- trigonal Sn2S2SeTe (P3m1), substitutional Bi impurity at the Te site (Bi_Te), 1 in every 4, with -0.75% equibiaxial strain parallel to (0001) in the ordered crystal's frame: DFT-LDA DOS within ~0.4 eV of EF 0.287 states/eV per atom
- tetragonal gallium antimonide (GaSb) (I-4m2): DFT (PBE) DOS within ~0.2 eV of EF 0.404 states/eV per atom, avg. Fermi velocity vF 11.86 10⁵ m/s
- beta-zirconium nitride chloride, sheet, 1 ML: DFT-LDA EA 5.0 eV
- copper(II) oxide (CuO), (101) film, about 8 Å thick, with selenium in place of the outermost oxygen: DFT (PBE) ⟨dNN⟩ 1.989 angstrom, geometric thickness (center to center of the outermost atoms) 8.051 angstrom, nearest-neighbor distance between a substituted site and the rest of the film 2.271 angstrom
- monoclinic YScGa4N6 (Cm), substitutional Zn impurity at the Ga site (Zn_Ga) (site 2 of 2), 12.5% Zn doping: HSE06 hybrid DFT calculated maximum gap around the Fermi energy 3.229 eV, net spin magnetization integrated over the cell 1 Bohr magnetons, maximum atom-resolved spin moment 0.229 Bohr magnetons
- cotunnite-type lead(II) fluoride, (0 1 0) surface plane, film 7.7 angstroms in thickness: LAK (remark: doubtful: it includes the strain energy of another functional's geometry) surface energy per unit area 0.4 J/m^2
- monoclinic CsGeBr2Cl (Cm), (0 1 0) surface plane, film 8.0 angstroms in thickness: rSCAN ionization energy 6.2 eV
- rhombohedral ordered Sc0.5In0.5N (R-3m), substitutional C impurity at the N site (C_N) (next to 6 In), 6.25% C doping: DFT (PBEsol) a 3.237 angstrom, c 31.61 angstrom, mean distance between the dopant and its 6 nearest neighbours 2.322 angstrom, relative change in volume per atom 0.606 %
- orthorhombic WRu2IrO8 (Cmmm), neutral O vacancy (V_O) (next to 2 Ru and 1 W), 24-atom supercell: DFT (PBEsol) DOS within ~0.4 eV of EF 0.641 states/eV per atom
- orthorhombic InAl2P2As (Imm2), (1 0 0) surface plane, film 4.0 angstroms in thickness: DFT (PBEsol) ionization energy 5.7 eV
- Li3Ag (Fm-3m), neutral Ag vacancy, 32-atom cell, Ag-rich: optB86b-vdW (remark: doubtful: it includes the strain energy of another functional's geometry) formation energy 0.9 eV
- trigonal Ge5Si7 (P3m1), neutral Si vacancy (V_Si) (site 4 of 7), 48-atom host supercell, Si-rich regime: PW91 (remark: doubtful: it includes the strain energy of another functional's geometry) formation energy 3.0 eV
- monoclinic AgIn (C2/m), (1 0 0) surface plane, film 12.2 angstroms in thickness: vdW-DF-C09 calculated bandgap energy 0.0 eV
- monoclinic ordered MgSe0.75Te0.25 (Cm), neutral Mg vacancy (V_Mg) (site 1 of 4), 32-atom supercell: DFT (PBEsol) mean outward displacement of first-shell atoms from the defect site -0.210 angstrom, largest displacement magnitude among host-lattice atoms 0.535 angstrom
- tetragonal CdGeBi2 (P-4m2): WC DOS within ~0.4 eV of EF 0.469 states/eV per atom
- KAu4Sn2 (I4/mcm), neutral Sn vacancy, 28-atom cell: PW91 DOS within ~0.4 eV of EF 0.330 states/eV per atom
- orthorhombic Mg2HgZnO4 (Pmmm), substitutional Sb impurity at the Mg site (Sb_Mg) (site 1 of 2), +1% equibiaxial strain parallel to (100), Sb doping level 25%: DFT (PBEsol) a 4.666 angstrom, cell length b 4.504 angstrom, c 4.522 angstrom, mean distance between the dopant and its 6 nearest neighbours 2.383 angstrom, relative change in volume per atom 5.525 %
- hexagonal ordered W0.5Mo0.5Se2 (P-6m2), neutral Mo antisite on the W site (Mo_W), 24-atom supercell at +3% (0001) epitaxial strain: HSE06@PBE calculated maximum gap around the Fermi energy 1.078 eV, calculated energy separation between the highest filled and lowest empty states 1.078 eV [expt.: W0.5Mo0.5Se2 (monolayer, P63/mmc): optical gap = 1.63 eV (monolayer, 12 K, photoluminescence)]
- tetragonal Sr2TiNbO6 (I4/m), substitutional La impurity at the Sr site (La_Sr), 1/6 substitution: DFT (PBEsol) DOS within ~0.4 eV of EF 0.249 states/eV per atom
- Y2O3 (R-3c), (0001) surface, 15.2 Å film: DFT-LDA EA 1.3 eV [expt.: Y2O3 (Ia-3): electron affinity = 1.84 eV]
- monoclinic SnSi2CGe2 (Cm): PET-OMat-S (machine-learned potential) atomic volume 20 A^3/atom
- hexagonal indium bismuthide (InBi) (P63/mmc), (11-20) surface plane, film 8.7 angstroms in thickness: DFT-LDA work function Φ 4.5 eV
- beta-gallium(II) selenide (P63/mmc), sheet, 3-layer: HSE06@PBE ionization energy 5.7 eV [expt.: GaSe (P-6m2): ionisation energy = 5.4 eV (ultraviolet photoemission in ultrahigh vacuum)]
- monoclinic BiSbSTe2 (C2/m), sheet, 2-layer: MACE-MPA-0+D3(BJ) (machine-learned potential) energy of cleavage 0.4 J/m^2